Within DFT-r2SCAN, GdCuS2 in P21/c is found to have a volume of 19 Å³ per atom. As measured, GdCuS2 (P21/c) has a volume of 18.79 Å³/atom (diffraction).
Rh2In5 in C2/m, no. 12 was studied in DFT-r2SCAN, where its volume equals 20 Å³ per atom.
Within DFT-HSE06, baddeleyite-type TaON is found to have a volume of 11 Å³ per atom. As measured, TaON (P21/c) has a volume of 10.66 Å³/atom (diffraction).
Within DFT-r2SCAN, wurtzite CdS in P63mc is found to have a volume of 25 Å³ per atom. As measured, CdS (P63mc) has a volume of 25.12 Å³/atom (diffraction).
Within r2SCAN+rVV10, KNd2NbO6 in C2/m, no. 12 is found to have a volume of 15 Å³ per atom.
YBi2O4Cl in P4/mmm, no. 123 was studied in DFT-r2SCAN, where its volume equals 17 Å³ per atom. Measurements on it find a volume of 16.46 Å³/atom (diffraction).
Within DFT-r2SCAN, K2Hf3Se6 in C2/m, no. 12 is found to have a volume of 27 Å³ per atom.
Within DFT-r2SCAN, BaAs2 in Pc is found to have a volume of 30 Å³ per atom. In experiments on it, the volume is 28.99 Å³/atom (diffraction).
Sr2Pd6Sb in C2/m, no. 12 was studied in r2SCAN+rVV10, where its volume equals 20 Å³ per atom.
Within r2SCAN+rVV10, CrB-type LaGa is found to have a volume of 28 Å³ per atom.
Hf5Te in C2/m, no. 12 was studied in DFT-r2SCAN, where its volume equals 22 Å³ per atom.
BiInS2 in P21/m, no. 11 was studied in r2SCANh, where its volume equals 27 Å³ per atom.
Within DFT-HSE06, MgZn2O3 in Imm2, no. 44 is found to have a volume of 12 Å³ per atom.
Within r2SCANh, BiSb3Se6 in P21/m, no. 11 is found to have a volume of 30 Å³ per atom.
Within r2SCAN+rVV10, Ga2BiTe in I41/amd, no. 141 is found to have a volume of 25 Å³ per atom.
HfSe2S in P21/m, no. 11 was studied in HSE06+D3, where its volume equals 21 Å³ per atom.
Within r2SCAN+rVV10, Zn2SnGeAs4 in I-4 is found to have a volume of 24 Å³ per atom.
Within r2SCAN+rVV10, SmIO5 in C2/c, no. 15 is found to have a volume of 14 Å³ per atom.
Within DFT-r2SCAN, pyrochlore Bi2Zr2O7 is found to have a volume of 14 Å³ per atom.
Within DFT-r2SCAN, Ba3(PO4)2 in R-3m is found to have a volume of 15 Å³ per atom. As measured, Ba3(PO4)2 (R-3m) has a volume of 14.63 Å³/atom (300 K, diffraction).
Be2Si2AsP3 in C2 was studied in HSEsol, where its volume equals 17 Å³ per atom.
Within DFT-r2SCAN, Ti3FeAs2 in P-4m2 is found to have a volume of 15 Å³ per atom.
Within DFT-r2SCAN, ordered Sc0.5Ga0.5N in Pmc21, no. 26 is found to have a volume of 13 Å³ per atom.
In2TeS4 in I4/m, no. 87 was studied in DFT-r2SCAN, where its volume equals 27 Å³ per atom.